Simulation summary

kesterite Cu2ZnSnS4; r²SCAN; density 4.60 g/cm³; energy above competing phases 2 meV/atom; cohesive energy 3.62 eV/atom [observed: density 4.564 g/cm³ (kesterite, 300 K, X-ray)]
cubic CaPaF6 (space group Fm-3m, no. 225); r²SCAN; formation energy -4.2 eV per atom
MgGeV2O8 (space group C2/m), compare: mixture; RPBE; volume in RPBE 12.65 Å³ per atom; formation energy in RPBE -2.106 eV per atom
trigonal In8W7Se15S7 (space group P3, no. 143); r²SCAN; volume 26 Å³ per atom
tetragonal ZnAl2SnP4 (space group I-4, no. 82); the study of doping limits (r2SCAN, against HSE06's band edges); p-type doping limit above the valence-band top 0.57 eV; n-type doping limit below the conduction-band bottom 0.46 eV; lower doping limit 0.46 eV
LiNi6I12Br (space group R-3); HSE06; theoretical band gap 2.0 eV
orthorhombic Cr2Mo3O12 (space group Pbcn, no. 60), (100) facet; r²SCAN; surface energy 0.5 J/m²
triclinic Be2In3Al2Si2N9 (space group P1, no. 1), spin polarisation off; r²SCAN; formation energy -1.0 eV per atom
Heusler Co2TiGa, isolated Cu impurity; r²SCAN; heat of solution of Cu 0.17 eV; heat of solution of Cu at saturation 0.17 eV; change of volume by one atom of Cu -2.1 Å³; excess of the heat at saturation over that from the element 0.00 eV
tetragonal Rb2Ti2O5 (space group P4/nmm, no. 129); r²SCAN; volume 16 Å³ per atom
Ni7RhAs7Se8S (space group P1); r²SCAN; shear modulus 60 GPa; Young's modulus 150 GPa
TiNb3O4 (space group Pm-3n); r²SCAN; volume 12 Å³ per atom
monoclinic BaBiO3 (space group C2/m, no. 12); r2SCAN+rVV10; volume 16 Å³ per atom [observed: volume 16.42 Å³/atom (diffraction)]
trigonal La2O2Se (space group P-3m1, no. 164); r²SCAN; volume 21 Å³ per atom [observed: volume 20.44 Å³/atom (diffraction)]
orthorhombic ScNiAl (space group Imma, no. 74), (103) facet, spin polarisation off; r²SCAN; work function 3.9 eV
Bi2GeTeO8 (space group P2/c), interstitial Cl; the study of a defect (r2SCAN, against HSE06's band edges); defect's formation energy in mid-gap, under the growth that favours it 5.34 eV; mid-gap cost of interstitial Cl from its element 4.14 eV
Ag4Mg3TeO8 (space group R-3m); r2SCANh; formation energy -1.5 eV per atom
monoclinic Co8OsO4(SO4)7 (space group Pm, no. 6); HSE06 (remark: the magnetic order is undecided); largest atomic moment 2.63 μB; magnetisation 0.21 T; lead of parallel spins over the best other order -3 meV per magnetic atom
CsRh48Te8 (space group P4mm); r2SCAN+rVV10; density 10.24 g/cm³; energy above competing phases 51 meV/atom; cohesive energy 5.36 eV/atom; states at Fermi level 1.14 per eV per atom
MnAu5In (space group Cm), (112) surface; r²SCAN; adsorption energy of H by r2SCAN 0.02 eV; adsorption energy of CO by r2SCAN -0.64 eV; adsorption energy of H less that of CO by r2SCAN 0.67 eV
cubic Laves phase NaAu2, (111) facet; r²SCAN; surface energy 0.8 J/m²
orthorhombic CdInCl3 (space group Pnma, no. 62); r2SCAN+rVV10; bulk modulus 24 GPa
BOBr (space group Pnma); rev-vdW-DF2; theoretical least direct gap 3.94 eV
trigonal CrRh2Ir4 (space group P-31m, no. 162); r²SCAN; density 17.57 g/cm³; energy above competing phases 80 meV/atom; cohesive energy 6.20 eV/atom; states at Fermi level 1.00 per eV per atom